Calculated properties

formula & symmetry & experiment & theory & average volume per atom [Å3/atom] \\
\hline
monoclinic Ag2Au2Sn & Cm & - & DFT-HSE06 & 18.7 \\
tetragonal KNaTa2O6 & P4/mmm & - & SevenNet-0 (machine-learned potential) & 12.9 \\
cubic K2GeF6 & - & K2GeF6 (P-3m1): volume = 14.13 Å³/atom (diffraction) & SevenNet-l3i5 (machine-learned potential) & 16.3 \\
Mg4CuIn & C2/c & - & DFT-PBEsol & 20.5 \\